At the PBEsol level, N₂ScZr in P4/mmm (periodic 1/1 multilayer) shows a crystallographic density Dx of 5.956 g/cm3, an avg. NN distance rNN of 2.250 angstrom, an a of 3.189 angstrom, a cell parameter along the c axis of 4.500 angstrom, a mean Zr–neighbor distance (6 nearest neighbors) of 2.254 angstrom and a mean Sc–neighbor distance (6 nearest neighbors) of 2.254 angstrom.

At the HSE06@PBE level, layered LiO₂Rh in R3̄m shows a calculated smallest direct gap of 3.295 eV.

According to r2SCAN+rVV10, SSeZn₂ in P4̄m2 ((001) plane strained biaxially by -3%) has a strain-induced change in total energy of 11.75 meV atom⁻¹ and an avg. in-plane stress (+ = tension) of -2.992 GPa.

At the PBE level, BiKMg in P4/nmm shows a calculated energy gap of 0.52 eV. When BiKMg (P4/nmm) is measured, the band gap is 0.02 eV (single crystal, 5.2 K, scanning tunnelling spectroscopy).

According to PBEsol, lonsdaleite-type Sn has a crystallographic density Dx of 5.682 g/cm3, an avg. NN distance rNN of 2.821 angstrom, an a of 4.603 angstrom, a cell parameter along the c axis of 7.561 angstrom and a mean distance between the tin site and the 4 closest atoms of 2.824 angstrom. Experimentally, Sn (β (white), I41/amd) has a density of 7290 kg/m³ (293 K).

At the r²SCAN level, CNb in P6₃/mmc (remark: doubtful) shows an average vF of 4.502 10⁵ m/s.

According to PET-OMat-S (machine-learned potential), InScN2 in P-4m2 has a GH of 45.62 GPa, a modulus of elasticity (Hill average) of 122.1 GPa, an elastic stiffness constant C11 of 214.3 GPa, an elastic stiffness constant C12 of 63.15 GPa, an elastic stiffness constant C13 of 103.4 GPa and an elastic stiffness constant C33 of 161.9 GPa.

According to PBEsol, GeHf₃ in Pm3̄n has a Voigt-Reuss-Hill Poisson ratio ν_VRH of 0.323, a longitudinal sound velocity vl (polycrystalline) of 3.817 km s⁻¹, a speed of sound (shear waves, polycrystal) of 1.951 km s⁻¹ and an elastic Debye temperature θD of 242.2 K.

At the PBEsol level, AlCu in Pmmn shows a density of states within about 0.2 eV of the Fermi energy of 0.245 states/eV per atom, an average vF of 8.234 10⁵ m/s, an orientationally averaged unscreened plasma frequency of 6.641 eV and a ρ × λ (directional average) of 11.24 10⁻¹⁶ Ω m².

According to PET-OMAD-S (machine-learned potential), Mo₃Ta in Fm3̄m has a GH of 84.35 GPa, a modulus of elasticity (Hill average) of 226.7 GPa, a highest zone-center phonon frequency of the computed cell of 223.9 cm⁻¹, a mixing energy relative to Mo and Ta in the Im3̄m structure of -103.5 meV atom⁻¹, a Voigt-Reuss-Hill Poisson ratio ν_VRH of 0.344 and a longitudinal sound velocity vl (polycrystalline) of 5.362 km s⁻¹.

According to PBEsol, GeMgN₂ in R3̄m has an elastic Debye temperature θD of 819.6 K.

According to PBEsol, cubic F₆K₂Si in Fm3̄m has a volume of 14.6 Å³ per atom. When it is measured, the volume is 14.47 Å³/atom (diffraction).

At the PBE level, CHfPTi in P4/mmm shows a density of states within about 0.2 eV of the Fermi energy of 0.382 states/eV per atom and an average vF of 5.788 10⁵ m/s.

According to revPBE, C₃HfVW in P3m1 (remark: doubtful: it includes the strain energy of another functional's geometry) has a ΔEf of -0.41 eV/atom.

According to mBJ, C₂SiZr in R3m (+2.25% uniaxial strain parallel to [0001]) has a hole eff. mass (directional harmonic avg.) of 0.752 m_e.

According to RPBE, zinc-blende AlP ((001) plane strained biaxially by -1%) has a strain-induced change in total energy of 1.756 meV atom⁻¹ and an avg. in-plane stress (+ = tension) of -1.294 GPa.